First-principles data

GGA-PBE run on Nd2O2S (P-3m1) finished: formation energy per atom = -3.04 eV/atom [measured: formation enthalpy = -1734 kJ/mol (powder, average of compiled experimental values)]
r2SCAN+rVV10 run on tetragonal Cu5FeBaSb2 (P4/mmm) finished: formation energy per atom = -0.20 eV/atom
r2SCAN meta-GGA run on orthorhombic InEu2C (Cmcm) finished: formation energy per atom = -0.10 eV/atom
GGA-PBE run on triclinic Ni2LiF5 (P-1) finished: formation energy per atom = -2.00 eV/atom
r2SCAN meta-GGA run on Co2Mn3O8 (R-3m) finished: formation energy per atom = -1.73 eV/atom
HSEsol run on NaMoSe2 (P-1) finished: formation energy per atom = -0.85 eV/atom
r2SCAN meta-GGA run on tetragonal AuCuMn4 (P4/mmm) finished: formation energy per atom = -0.22 eV/atom
r2SCAN+rVV10 run on rhombohedral Ag2Pa (R-3m) finished: formation energy per atom = 0.14 eV/atom
r2SCAN meta-GGA run on hexagonal Nb3Li5O6F3 (P-62m) finished: formation energy per atom = -2.79 eV/atom
r2SCAN+rVV10 run on NiTa2Se7 (C2/m) finished: formation energy per atom = -0.70 eV/atom
r2SCAN meta-GGA run on orthorhombic CoVB2 (Pnma) finished: formation energy per atom = -0.50 eV/atom
r2SCAN+rVV10 run on monoclinic GdLaNa2Te4 (P2/m) finished: formation energy per atom = -1.59 eV/atom
r2SCAN+rVV10 run on rhombohedral ThSrN2 (R-3m) finished: formation energy per atom = -1.59 eV/atom
LAK run on BaMgZnP2 (P3m1) finished: formation energy per atom = -0.95 eV/atom
r2SCAN+rVV10 run on triclinic ReOF5 (P-1) finished: formation energy per atom = -2.27 eV/atom
HSE06 hybrid DFT run on half-Heusler SnPdZr finished: formation energy per atom = -0.95 eV/atom